Simulation summary

compound & space group & observed & theory & result \\
\hline
Fe3Mn3CaP4 & P-6m2 & - & PBE & density 6.06 g/cm³; energy above competing phases 58 meV/atom; cohesive energy 4.47 eV/atom; states at Fermi level 0.61 per eV per atom \\
BaAg2GeS4 & I-42m & volume = 23.36 Å³/atom (diffraction) & r²SCAN+rVV10 & volume 23 Å³/atom \\
Mn2NiCa6N6 & R-3 & - & r²SCAN+rVV10 & density 3.73 g/cm³; energy above competing phases 146 meV/atom; cohesive energy 4.47 eV/atom \\
MoTi2B4 & Pmmn & - & r²SCAN & magnetic moment 0.0 μB/atom \\
W2HfO6 & P42/mnm & - & r²SCAN & bulk modulus 249 GPa \\
SrCrO2 & P4/mmm & - & r²SCAN+rVV10 & bulk modulus 125 GPa \\
ZnBa2F6 & Cmce & - & HSE06 & magnetic moment 0.0 μB/atom \\
MoFeN2 & P63/mmc & - & r²SCAN & spin polarisation of a current along its best direction 0.0 %; largest altermagnetic splitting 0.28 eV; mean altermagnetic splitting 0.030 eV; lead of the best altermagnetic order over the best other 9.9 meV per magnetic atom \\
CdTlI3 & Pnma & - & r²SCAN+rVV10 & magnetic moment 0.0 μB/atom \\
MnTl2F6 & P4/nmm & - & HSE06 & volume 18 Å³/atom \\
Na2MnO4 & Cmcm & Na2MnO4 (phase not stated): formation enthalpy = -1146 kJ/mol & r²SCAN+U+rVV10 & formation energy -1.6 eV/atom \\
MgNiSi & Cmcm & - & r²SCAN & magnetic moment 0.0 μB/atom \\